{"compound": "V", "space_group": "Im-3m", "method": "revTPSS", "volume [Å³ per atom]": 13.1, "experimental value": "volume = 13.83 Å³/atom (diffraction)"}
{"compound": "intermetallic PrPt₂", "space_group": "Fd-3m, no. 227", "method": "MS2", "volume [Å³ per atom]": 19.1, "experimental value": "volume = 19.09 Å³/atom (diffraction)"}
{"compound": "zircon-type YCrO₄", "method": "r2SCAN+D4", "volume [Å³ per atom]": 13.1, "experimental value": "volume = 13.17 Å³/atom (diffraction)"}
{"compound": "potassium vanadium oxide KV₄O₁₀", "space_group": "Cmcm, no. 63", "method": "optB86b-vdW", "volume [Å³ per atom]": 13.2, "experimental value": "volume = 13.26 Å³/atom (diffraction)"}
{"compound": "Cr2GeC MAX phase", "space_group": "P63/mmc", "method": "optB88-vdW", "volume [Å³ per atom]": 11.3}
{"compound": "defect chalcopyrite HgGa2S4", "space_group": "I-4", "method": "r2SCAN0", "volume [Å³ per atom]": 22.6, "experimental value": "volume = 22.21 Å³/atom (diffraction)"}
{"compound": "Tl2O3", "space_group": "Ia-3", "method": "rev-vdW-DF2", "volume [Å³ per atom]": 15.3, "experimental value": "volume = 14.61 Å³/atom (diffraction)"}
{"compound": "sigma-Ta2Al", "space_group": "P42/mnm", "method": "rVV10", "volume [Å³ per atom]": 17.4}
{"compound": "thallium telluride Tl₂Te₃", "space_group": "Cc, no. 9", "method": "vdW-DF-cx", "volume [Å³ per atom]": 33.6, "experimental value": "volume = 32.91 Å³/atom (diffraction)"}
{"compound": "Bi₃(TeO₆)(BO₃)", "space_group": "P6₃, no. 173", "method": "r2SCAN0", "volume [Å³ per atom]": 13.9, "experimental value": "volume = 13.97 Å³/atom (293 K, diffraction)"}
{"compound": "LiBaB₉O₁₅", "space_group": "R-3c, no. 167", "method": "MS2", "volume [Å³ per atom]": 11.5, "experimental value": "volume = 11.37 Å³/atom (293 K, diffraction)"}
{"compound": "L21 Ni₂VGa", "method": "PBEsol", "volume [Å³ per atom]": 11.7, "experimental value": "volume = 12.23 Å³/atom (diffraction)"}